First-principles data

compound  space group  case  theory  remark  result  observed
Hf₃Cr₂In₃  Immm, no. 71  AFM, alternating (010) planes  PBEsol  -  magnetic moment per atom 0.0 Bohr magnetons per atom  -
NaSbTe₂  R3m, no. 160  -  HSE06  -  formation energy -0.5 eV/atom  -
ZrC12  Fm-3m  -  r²SCAN  -  volume per atom 7 Å^3/atom  -
SrPd₃Li₂  P6/mmm, no. 191  -  PBEsol  -  volume per atom 17 Å^3/atom  -
MgCrH₆  R-3, no. 148  -  HSE06  -  calculated bandgap 0.0 eV  -
Ti₄FePd₃  P4/mmm, no. 123  -  SevenNet-0 (machine-learned potential)  -  frequency of the lowest Γ-point optical mode (negative values denote imaginary frequencies) 49.87 1/cm  -
Fe₄Si₃Ge₃  C222, no. 21  under uniaxial strain of -0.75% in the [001] direction  PBEsol  -  E_strain 0.559 meV atom⁻¹; applied uniaxial stress (σ > 0 for tension) -1.844 GPa  -
CaMgTi₄O₁₀  Amm2, no. 38  -  r²SCAN+rVV10  doubtful  effective mass of electrons 1.35 m_0  -
Ba₃Au₂Hg₂Sb₄  P-3m1, no. 164  -  r²SCAN  -  volume per atom 32 Å^3/atom  -
Mn6CAs2  P-31m  at 10 GPa  PBEsol  -  volume per atom 11 Å^3/atom  -
Sr₂WTiO₆  C2/m, no. 12  under uniaxial strain of -1.6% in the [100] direction  PBEsol+DMFT  -  maximum dynamically screened moment of a d shell in the paramagnetic state 0.071 μ_B; max. d-shell μ_inst 1.303 μ_B; ratio of the quasiparticle effective mass to the band mass 1.059  -
LiOsSb2O6  R3  -  SevenNet-0 (machine-learned potential)  without LO-TO splitting  highest Γ-point phonon frequency 610 1/cm  -
VRh₃  Pm-3m, no. 221  (001) biaxial strain, ε∥ = +1.6%, ε⊥ = 0  PBEsol  -  mean Fermi speed 4.702 10⁵ m/s; E_strain 13.02 meV atom⁻¹; average in-plane stress (tensile positive) 9.620 GPa  -
BaLaNO  R3m, no. 160  ε_biax = -0.8% in the (0001) plane  r²SCAN  -  effective mass of electrons 0.63 m_0  -
MgHF  Ima2, no. 46  -  GLLB-SC  -  calculated bandgap 9.0 eV  -
GeSb2S4  R3m  -1.6% biaxial strain in the (0001) plane  rev-vdW-DF2  -  out-of-plane strain ε⊥ for the (0001) orientation 1.873 %  -
ScCrFe₂C  P4/mmm, no. 123  -  PBEsol  -  incompressibility 220 GPa  -
Hf₃TaC₄  Pm-3m, no. 221  -  PET-MAD-S 1.6 (machine-learned potential)  -  volume per atom 12 Å^3/atom  -
B2 VRu  Pm-3m, no. 221  pressurized to 8 GPa  BLYP  -  volume per atom 14 Å^3/atom  VRu (Pm-3m) at ambient pressure: volume = 13.37 Å³/atom (diffraction)
CaGe2O5  P-1  +3% biaxial strain in the (010) plane  LC-ωPBE  -  calculated bandgap 9.8 eV  -
CoPt₂Cu  P4/mmm, no. 123  -  SevenNet-0 (machine-learned potential)  -  incompressibility 176 GPa  -
PtAg  R-3m, no. 166  ε_biax = -0.5% in the (0001) plane  r²SCAN  -  volume per atom 16 Å^3/atom  -
PbSe  I4/mmm  -  rev-vdW-DF2  -  isotropic shear modulus μ (Hill approximation) 28.30 GPa; Young's modulus (Voigt–Reuss–Hill average) 71.46 GPa; Poisson's ratio νH in the Hill approximation 0.263  PbSe (Fm-3m): shear modulus = 25.3 GPa (300 K, from measured sound speeds, ultrasonic pulse-echo), Young's modulus = 65.2 GPa (300 K, ultrasonic pulse-echo), Poisson's ratio = 0.291 (isotropic average of measured elastic constants)
Sn₂S₃Se  C2/m, no. 12  -  rev-vdW-DF2  -  energy difference ΔE with respect to the P-1 ordered configuration -0.597 meV atom⁻¹  -